Simulation summary

YTiFe2Co2 [Imm2], on the lattice of YHfFe2Co2 | GGA-PBE (remark: doubtful) | DOS within ~0.2 eV of EF: 1.024 states/eV per atom | DOS spin polarization near EF: -50.64 % | maximum local spin moment: 2.197 Bohr magnetons
cubic LiIrAl₂ [No. 225] | SCAN | DOS within ~0.2 eV of EF: 0.364 states/eV per atom | average Fermi velocity: 8.269 10⁵ m/s
hexagonal LaCrGe₃ [No. 194], -3% biaxial strain parallel to (0001) | r²SCAN+rVV10 | DOS within ~0.2 eV of EF: 0.367 states/eV per atom | DOS spin polarization near EF: 40.71 % | maximum local spin moment: 2.399 Bohr magnetons [experiment: unstrained LaCrGe3 (hexagonal BaNiO3-type, P63/mmc): ordered moment = 1.25 μB (for Cr)]
orthorhombic NbMoN₂ [No. 25], -1.2% biaxial strain parallel to (001) | GGA-PBEsol | DOS within ~0.2 eV of EF: 0.373 states/eV per atom | elastic strain energy: 7.953 meV atom⁻¹ | average in-plane stress (tensile positive): -10.04 GPa
hexagonal HfWN₂ [No. 187] | GGA-PBE | DOS within ~0.2 eV of EF: 0.165 states/eV per atom | average Fermi velocity: 2.612 10⁵ m/s
platinum (Pt) | GGA-PBE | DOS within ~0.2 eV of EF: 1.781 states/eV per atom | average Fermi velocity: 4.335 10⁵ m/s
tetragonal Ti₂Ru₃RhAl₂ [No. 123], +2% biaxial strain parallel to (001) | GGA-PBEsol | DOS within ~0.2 eV of EF: 0.383 states/eV per atom | elastic strain energy: 13.54 meV atom⁻¹ | average in-plane stress (tensile positive): 8.205 GPa
orthorhombic Sc₃CoC₄ [No. 71] | SCAN | DOS within ~0.2 eV of EF: 0.348 states/eV per atom
Mo3CrN4 [P2/m] | GGA-PBE | DOS within ~0.2 eV of EF: 0.546 states/eV per atom | DOS spin polarization near EF: -1.94 % | maximum local spin moment: 0.212 Bohr magnetons
tetragonal CuSnO₂ [No. 99] | PBE+D3(BJ) | DOS within ~0.2 eV of EF: 0.438 states/eV per atom | average Fermi velocity: 3.263 10⁵ m/s
layered perovskite Sr₂MoO₄ [No. 139], P = 6 GPa | GGA-PBE | DOS within ~0.2 eV of EF: 0.331 states/eV per atom
CoPd2Ni3 [Amm2], -3.6% biaxial strain in the (001) plane | LDA | DOS within ~0.2 eV of EF: 1.379 states/eV per atom | DOS spin polarization near EF: -73.16 % | maximum local spin moment: 1.837 Bohr magnetons
orthorhombic SrFe₂ZrO₆ [No. 44], (001)-plane biaxial strain: +1%, cell clamped out of plane | GGA-PBEsol | DOS within ~0.2 eV of EF: 0.554 states/eV per atom | DOS spin polarization near EF: -72.04 % | maximum local spin moment: 2.648 Bohr magnetons | elastic strain energy: 1.971 meV atom⁻¹ | average in-plane stress (tensile positive): 3.260 GPa
rhombohedral CuCdGe₂O₆ [No. 146] | GGA-PBE | DOS within ~0.2 eV of EF: 0.355 states/eV per atom | DOS spin polarization near EF: -99.88 % | maximum local spin moment: 0.607 Bohr magnetons
orthorhombic Mn₂Fe₃Co₃ [No. 25] | r²SCAN | DOS within ~0.2 eV of EF: 1.019 states/eV per atom | DOS spin polarization near EF: -50.79 % | maximum local spin moment: 2.951 Bohr magnetons
MoP [P-6m2], +0.8% uniaxial strain along [0001] | r²SCAN | DOS within ~0.2 eV of EF: 0.372 states/eV per atom | average Fermi velocity: 6.394 10⁵ m/s | elastic strain energy: 1.157 meV atom⁻¹ | uniaxial tensile stress (negative in compression): 3.237 GPa